DFT results

Crystal, Symmetry, System, Theory, Remark, Result, experiment
Na6CO, P-6m2, -, PW91, -, N(E) within ~0.2 eV of EF 0.331 states/eV per atom, -
Hg2SSe, #8, -1.2% equibiaxial strain in (001), PBEsol, -, V/N 27.0 Å3/atom, -
Al2AsGa2P3, #6, +3.6% equibiaxial strain in (100), rSCAN, -, V/N 22.3 Å3/atom, -
α-Br3CsPb, -, -1% equibiaxial strain in (111), PET-OMat-S (machine-learned potential), -, V/N 43.0 Å3/atom, unstrained Br3CsPb (Pm-3m): volume 40.45 Å³/atom (diffraction)
Sc2CO, R-3m, -, LDA, doubtful, N(E) within ~0.2 eV of EF 0.093 states/eV per atom, -
HfZr3O8, Amm2, -, PBE0@PBE, -, theoretical Eg 6.86 eV, -
Cd3Zn5S8, P3m1, -, Stillinger-Weber (force field), -, shear modulus (VRH average) 35.12 GPa; VRH Young's modulus 92.20 GPa; elastic stiffness constant C11 138.8 GPa; elastic stiffness constant C12 56.57 GPa; elastic stiffness constant C13 53.81 GPa; elastic stiffness constant C33 132.1 GPa, -
SnSi4C3Ge2, R3m, at 4 GPa, WC, -, V/N 15.1 Å3/atom, -
CoSi, Fm-3m, -, PBEsol, -, V/N 12.2 Å3/atom, -
AsBInN, #160, -, PBEsol, -, N(E) within ~0.2 eV of EF 0.047 states/eV per atom, -
Cl3Li2, #167, -, LDA, -, ΔHf -1.46 eV per atom, -
AlN2Nb, #164, "+2.4% biaxial strain in (0001), no Poisson relaxation", PBE, -, lowest q = 0 optical phonon frequency ν_opt (minus sign if imaginary) 177.5 cm^-1, -
GeSi, #8, at the lattice parameters of SiSn, PBEsol, -, mean NN distance 2.574 Å; avg. NN distance at the Ge site (4 neighbors) 2.608 Å, -
Li3Au, Fm-3m, -, LDA, -, bulk modulus K 43 GPa, -
AgInPt2, #123, -, MACE-MPA-0 (machine-learned potential), -, shear modulus (VRH average) 49.53 GPa; VRH Young's modulus 133.6 GPa; elastic stiffness constant C11 205.4 GPa; elastic stiffness constant C12 116.4 GPa; elastic stiffness constant C13 125.6 GPa; elastic stiffness constant C33 176.7 GPa, -
Al3AsSb2, P3m1, -, PBEsol, doubtful: the gap is so narrow that the bands may be inverted, orientationally averaged effective hole mass (harmonic average) 0.235 m0, -